DFT results

HSE12s gives Pd5Cu4 (I4/mmm) a computed band gap of 0.00 eV.

HSE06 predicts that cubic ordered ZrAs₀.₂₅P₀.₇₅ (Pm3̄m, no. 221) has a computed band gap of 0.00 eV.

rSCAN predicts that trigonal Al₂VTi₃N₂ (P3̄m1, no. 164) (P3̄m1 configuration, 0% heteroatomic pairs) has a computed band gap of 0.00 eV.

r²SCAN gives tetragonal Au₂BeF₄ (I4̄2m, no. 121) a computed band gap of 0.00 eV.

HSE06 predicts that orthorhombic tin monoxide (Pca2₁, no. 29) (+1.5% [100] uniaxial strain) has a computed band gap of 2.25 eV. When unstrained SnO (P4/nmm) is measured, the band gap is 0.7 eV (indirect, approximate).

vdW-DF-C09 predicts that AgZn2AlSe4 (Pm) (remark: doubtful: the gap is so narrow that the bands may be crossed or inverted) has a computed band gap of 0.14 eV.

HSE06+D3 predicts that CH8AsN3O4 (P21/c) has a computed band gap of 5.75 eV.

HSE06 predicts that trigonal CuAgBr₆ (P312, no. 149) has a computed band gap of 0.00 eV.

HSE06 gives trigonal NbHfCS (P3̄m1, no. 164) a computed band gap of 0.00 eV.

HSE06 gives orthorhombic iron(II) titanate (Pnma, no. 62) (with the lattice vectors of CdTiO₃) a computed band gap of 1.81 eV.

r²SCAN predicts that tetragonal TiTa (P4/nmm, no. 129) (biaxial ε∥ = +1.5%, (100) plane) has a computed band gap of 0.00 eV.

N12 gives Ra2SrAl2As4 (C2/m) (remark: doubtful: the gap is so narrow that the bands may be crossed or inverted) a computed band gap of 0.12 eV.

LDA predicts that MoIr2Co (Cmcm) has a computed band gap of 0.00 eV.

SCAN0 predicts that InAlAs2 (P3m1) has a computed band gap of 2.14 eV.

vdW-DF-cx gives beta-magnesium pyrovanadate (biaxial ε∥ = +3%, (001) plane) a computed band gap of 2.89 eV.

rVV10 gives triclinic C₅H₉I₄Hg₂NO₂ (P1, no. 1) a computed band gap of 1.96 eV.

PBEsol gives orthorhombic MnMoV₆ (Cmmm, no. 65) a computed band gap of 0.00 eV.

HSE06 predicts that hexagonal GaMo₂C (P6̄m2, no. 187) has a computed band gap of 0.00 eV. In the lab, GaMo2C (P63/mmc) shows a band gap of 0 eV (a metal, no gap).

r²SCAN+D3(BJ) gives triclinic C₁₀H₆N₂O₄ (P1̄, no. 2) a computed band gap of 2.21 eV.

TM predicts that RuPt2Ni2Ga5 (P4mm) has a computed band gap of 0.00 eV.

r²SCAN gives parkerite-type Bi₂Pd₃Se₂ a computed band gap of 0.00 eV. In the lab, it shows a band gap of 0 eV (a metal, no gap).

HSE06@PBE gives rhombohedral ordered GeS₀.₅Te₀.₅ (R3m, no. 160) (biaxial ε∥ = -1.5%, (0001) plane) a computed band gap of 0.41 eV.

revM11 gives triclinic FeAuClBr₃ (P1, no. 1) a computed band gap of 7.06 eV.

HISS gives rhombohedral C₄F₆ (R3̄m, no. 166) (biaxial ε∥ = +2%, (0001) plane) a computed band gap of 8.54 eV.